BEEF-vdW gives CIPa (No. 129) (compare: elements) a DFT formation energy E_form (BEEF-vdW) of -0.803 eV per atom and a BEEF-vdW ensemble spread in E_form of 0.112 eV per atom.
BEEF-vdW gives TiNbGa2 (I4/mmm) (compare: mixture) a DFT formation energy E_form (BEEF-vdW) of -0.359 eV per atom, a BEEF-vdW ensemble spread in E_form of 0.103 eV per atom, an ensemble uncertainty of the reaction energy for formation from the competing phases of 24 meV per atom and a fraction of the ensemble in which it is lower in energy than the mixture of competing phases of 9 %.
BEEF-vdW gives NaO3Se (No. 11) (compare: mixture) (remark: relaxed again to a volume 8% larger than its try's) a DFT formation energy E_form (BEEF-vdW) of -1.119 eV per atom, a BEEF-vdW ensemble spread in E_form of 0.117 eV per atom, an ensemble uncertainty of the reaction energy for formation from the competing phases of 14 meV per atom and a fraction of the ensemble in which it is lower in energy than the mixture of competing phases of 0.0 %.
BEEF-vdW gives MgCoSi (Pnma) (compare: mixture) a DFT formation energy E_form (BEEF-vdW) of -0.342 eV per atom, a BEEF-vdW ensemble spread in E_form of 0.074 eV per atom, an ensemble uncertainty of the reaction energy for formation from the competing phases of 150 meV per atom and a fraction of the ensemble in which it is lower in energy than the mixture of competing phases of 42 %.
Measurements on LaAlO3 (R-3c) find a formation enthalpy of -3588 kJ/mol for La2Al2O6 (298 K). BEEF-vdW predicts that rhombohedral LaAlO3 (R-3c) (compare: elements) has a DFT formation energy E_form (BEEF-vdW) of -3.330 eV per atom and a BEEF-vdW ensemble spread in E_form of 0.341 eV per atom.
Experiment gives TiN (Fm-3m) a formation enthalpy of -334 kJ/mol, or -1.73 eV/atom. BEEF-vdW predicts that osbornite (titanium nitride) (compare: elements) has a DFT formation energy E_form (BEEF-vdW) of -1.641 eV per atom and a BEEF-vdW ensemble spread in E_form of 0.229 eV per atom.
BEEF-vdW gives ZnBe2MoN4 (I-4) (compare: mixture) a DFT formation energy E_form (BEEF-vdW) of -0.495 eV per atom, a BEEF-vdW ensemble spread in E_form of 0.217 eV per atom, an ensemble uncertainty of the reaction energy for formation from the competing phases of 50 meV per atom and a fraction of the ensemble in which it is lower in energy than the mixture of competing phases of 11 %.
BEEF-vdW predicts that gadolinium copper oxide (GdCu3O6) (No. 12) (compare: mixture) has a DFT formation energy E_form (BEEF-vdW) of -1.153 eV per atom, a BEEF-vdW ensemble spread in E_form of 0.192 eV per atom, an ensemble uncertainty of the reaction energy for formation from the competing phases of 53 meV per atom and a fraction of the ensemble in which it is lower in energy than the mixture of competing phases of 1 %.
BEEF-vdW gives lithium beryllium nitride (Li4BeN2) (No. 166) (compare: mixture) a DFT formation energy E_form (BEEF-vdW) of -0.601 eV per atom, a BEEF-vdW ensemble spread in E_form of 0.237 eV per atom, an ensemble uncertainty of the reaction energy for formation from the competing phases of 13 meV per atom and a fraction of the ensemble in which it is lower in energy than the mixture of competing phases of 88 %.
BEEF-vdW predicts that B11Be3C2 (No. 8) (compare: elements) has a DFT formation energy E_form (BEEF-vdW) of -0.083 eV per atom and a BEEF-vdW ensemble spread in E_form of 0.047 eV per atom.
When BeAl2O4 (Pnma) is measured, the formation enthalpy is -2301 kJ/mol (298 K, Kubaschewski's thermochemical tables). BEEF-vdW predicts that BeAl2O4 (P63mc) (compare: structure) has a DFT formation energy E_form (BEEF-vdW) of -2.930 eV per atom, a BEEF-vdW ensemble spread in E_form of 0.362 eV per atom, an ensemble spread of the energy difference from the lower-energy structure in the trial report of 14 meV per atom and an ensemble probability of being more stable than the lower-energy structure reported in its trial of 2 %.
BEEF-vdW gives thorium iridium chloride (Th2IrCl2) (No. 164) (compare: mixture) a DFT formation energy E_form (BEEF-vdW) of -1.614 eV per atom, a BEEF-vdW ensemble spread in E_form of 0.208 eV per atom, an ensemble uncertainty of the reaction energy for formation from the competing phases of 41 meV per atom and a fraction of the ensemble in which it is lower in energy than the mixture of competing phases of 71 %.
BEEF-vdW predicts that KSiH3 (Pnma) (compare: mixture) (remark: relaxed again to a volume 12% larger than its try's) has a DFT formation energy E_form (BEEF-vdW) of -0.144 eV per atom, a BEEF-vdW ensemble spread in E_form of 0.093 eV per atom, an ensemble uncertainty of the reaction energy for formation from the competing phases of 21 meV per atom and a fraction of the ensemble in which it is lower in energy than the mixture of competing phases of 23 %.
BEEF-vdW predicts that the Sc-Ni-Ga compound ScNi2Ga (No. 225) (compare: mixture) has a DFT formation energy E_form (BEEF-vdW) of -0.572 eV per atom, a BEEF-vdW ensemble spread in E_form of 0.053 eV per atom, an ensemble uncertainty of the reaction energy for formation from the competing phases of 33 meV per atom and a fraction of the ensemble in which it is lower in energy than the mixture of competing phases of 60 %.
BEEF-vdW gives beryllium niobium nitride (Be2NbN3) (No. 15) (compare: mixture) a DFT formation energy E_form (BEEF-vdW) of -0.900 eV per atom, a BEEF-vdW ensemble spread in E_form of 0.249 eV per atom, an ensemble uncertainty of the reaction energy for formation from the competing phases of 41 meV per atom and a fraction of the ensemble in which it is lower in energy than the mixture of competing phases of 42 %.
BEEF-vdW predicts that MoAl3 (C2/m) (compare: mixture) has a DFT formation energy E_form (BEEF-vdW) of -0.327 eV per atom, a BEEF-vdW ensemble spread in E_form of 0.039 eV per atom, an ensemble uncertainty of the reaction energy for formation from the competing phases of 2 meV per atom and a fraction of the ensemble in which it is lower in energy than the mixture of competing phases of 100 %.
BEEF-vdW gives manganese arsenide (Mn3As2) (No. 72) (compare: mixture) a DFT formation energy E_form (BEEF-vdW) of -0.177 eV per atom, a BEEF-vdW ensemble spread in E_form of 0.214 eV per atom, an ensemble uncertainty of the reaction energy for formation from the competing phases of 104 meV per atom and a fraction of the ensemble in which it is lower in energy than the mixture of competing phases of 29 %.
Measurements on PdTe (P63/mmc) find a formation enthalpy of -39 kJ/mol (298 K). BEEF-vdW predicts that kotulskite (palladium monotelluride) (compare: mixture) has a DFT formation energy E_form (BEEF-vdW) of -0.316 eV per atom, a BEEF-vdW ensemble spread in E_form of 0.093 eV per atom, an ensemble uncertainty of the reaction energy for formation from the competing phases of 31 meV per atom and a fraction of the ensemble in which it is lower in energy than the mixture of competing phases of 37 %.
BEEF-vdW predicts that F8GePd (No. 5) (compare: mixture) has a DFT formation energy E_form (BEEF-vdW) of -1.774 eV per atom, a BEEF-vdW ensemble spread in E_form of 0.185 eV per atom, an ensemble uncertainty of the reaction energy for formation from the competing phases of 38 meV per atom and a fraction of the ensemble in which it is lower in energy than the mixture of competing phases of 3 %.
When SrSi (Cmcm) is measured, the formation enthalpy is -103.4 kJ/mol (powder, 298 K, Knudsen effusion mass spectrometry and weight loss). BEEF-vdW gives CrB-type SrSi (Cmcm) (compare: elements) a DFT formation energy E_form (BEEF-vdW) of -0.462 eV per atom and a BEEF-vdW ensemble spread in E_form of 0.087 eV per atom.
BEEF-vdW gives Cl4O4TaTc (No. 38) (compare: elements) (remark: relaxed again to a volume 10% larger than its try's) a DFT formation energy E_form (BEEF-vdW) of -1.500 eV per atom and a BEEF-vdW ensemble spread in E_form of 0.204 eV per atom.
BEEF-vdW predicts that Pt2In3 (P-3m1) (compare: mixture) has a DFT formation energy E_form (BEEF-vdW) of -0.436 eV per atom, a BEEF-vdW ensemble spread in E_form of 0.076 eV per atom, an ensemble uncertainty of the reaction energy for formation from the competing phases of 60 meV per atom and a fraction of the ensemble in which it is lower in energy than the mixture of competing phases of 40 %.
BEEF-vdW predicts that Heusler Pd2ZrAl (Fm-3m) (compare: structure) has a DFT formation energy E_form (BEEF-vdW) of -0.774 eV per atom, a BEEF-vdW ensemble spread in E_form of 0.084 eV per atom, an ensemble spread of the energy difference from the lower-energy structure in the trial report of 51 meV per atom and an ensemble probability of being more stable than the lower-energy structure reported in its trial of 63 %.
BEEF-vdW predicts that hafnium niobium selenide (HfNbSe4) (No. 160) (compare: mixture) has a DFT formation energy E_form (BEEF-vdW) of -1.036 eV per atom, a BEEF-vdW ensemble spread in E_form of 0.101 eV per atom, an ensemble uncertainty of the reaction energy for formation from the competing phases of 4 meV per atom and a fraction of the ensemble in which it is lower in energy than the mixture of competing phases of 0.0 %.
BEEF-vdW predicts that lutetium scandium fluoride (LuScF6) (No. 225) (compare: mixture) has a DFT formation energy E_form (BEEF-vdW) of -4.134 eV per atom, a BEEF-vdW ensemble spread in E_form of 0.242 eV per atom, an ensemble uncertainty of the reaction energy for formation from the competing phases of 32 meV per atom and a fraction of the ensemble in which it is lower in energy than the mixture of competing phases of 65 %.
BEEF-vdW gives magnesium platinum silicide (MgPtSi) (No. 62) (compare: elements) a DFT formation energy E_form (BEEF-vdW) of -0.654 eV per atom and a BEEF-vdW ensemble spread in E_form of 0.123 eV per atom.
BEEF-vdW gives tantalum nickel boride (Ta2NiB2) (No. 127) (compare: mixture) a DFT formation energy E_form (BEEF-vdW) of -0.643 eV per atom, a BEEF-vdW ensemble spread in E_form of 0.095 eV per atom, an ensemble uncertainty of the reaction energy for formation from the competing phases of 11 meV per atom and a fraction of the ensemble in which it is lower in energy than the mixture of competing phases of 0.0 %.
BEEF-vdW gives Ti3N4 (titanium(IV) nitride) (No. 12) (compare: mixture) a DFT formation energy E_form (BEEF-vdW) of -1.331 eV per atom, a BEEF-vdW ensemble spread in E_form of 0.227 eV per atom, an ensemble uncertainty of the reaction energy for formation from the competing phases of 74 meV per atom and a fraction of the ensemble in which it is lower in energy than the mixture of competing phases of 12 %.
BEEF-vdW gives tantalum tungsten carbide (Ta3WC3) (No. 160) (compare: mixture) a DFT formation energy E_form (BEEF-vdW) of -0.464 eV per atom, a BEEF-vdW ensemble spread in E_form of 0.169 eV per atom, an ensemble uncertainty of the reaction energy for formation from the competing phases of 16 meV per atom and a fraction of the ensemble in which it is lower in energy than the mixture of competing phases of 4 %.
BEEF-vdW gives lithium magnesium fluoride (Li6MgF8) (No. 225) (compare: mixture) a DFT formation energy E_form (BEEF-vdW) of -3.158 eV per atom, a BEEF-vdW ensemble spread in E_form of 0.247 eV per atom, an ensemble uncertainty of the reaction energy for formation from the competing phases of 11 meV per atom and a fraction of the ensemble in which it is lower in energy than the mixture of competing phases of 0.0 %.
BEEF-vdW predicts that the Pt-Ag-Au compound Pt2AgAu (No. 166) (compare: mixture) has a DFT formation energy E_form (BEEF-vdW) of -0.009 eV per atom, a BEEF-vdW ensemble spread in E_form of 0.037 eV per atom, an ensemble uncertainty of the reaction energy for formation from the competing phases of 22 meV per atom and a fraction of the ensemble in which it is lower in energy than the mixture of competing phases of 16 %.
As measured, RuSi (phase not stated) has a formation enthalpy of -84.098 kJ/mol. BEEF-vdW predicts that CsCl-type ruthenium monosilicide (compare: structure) has a DFT formation energy E_form (BEEF-vdW) of -0.622 eV per atom, a BEEF-vdW ensemble spread in E_form of 0.237 eV per atom, an ensemble spread of the energy difference from the lower-energy structure in the trial report of 62 meV per atom and an ensemble probability of being more stable than the lower-energy structure reported in its trial of 52 %.